Computed values

Si2CGe (I-42d, No. 122), (001) in-plane biaxial strain of -2.25%, no out-of-plane cell relaxation / DFT-r2SCAN / strain energy 16.18 meV atom⁻¹ / ⟨σ_∥⟩ (tension positive) -8.011 GPa
SiC (Imm2, No. 44), pressure: 5 GPa / vdW-DF2 / volume per atom 11.4 Å^3/atom [observed: SiC (R3m) at ambient pressure: volume = 10.33 Å³/atom (diffraction)]
Pd2FeAu (P4/mmm) / DFT-PBEsol / volume per atom 14.5 Å^3/atom
GdCo3B2 (P6/mmm, No. 191) / LDA+U / density of states within about 0.4 eV of the Fermi energy 0.606 states/eV per atom / spin polarization around the Fermi energy 4.25 % / largest local magnetic moment (spin contribution) 6.918 Bohr magnetons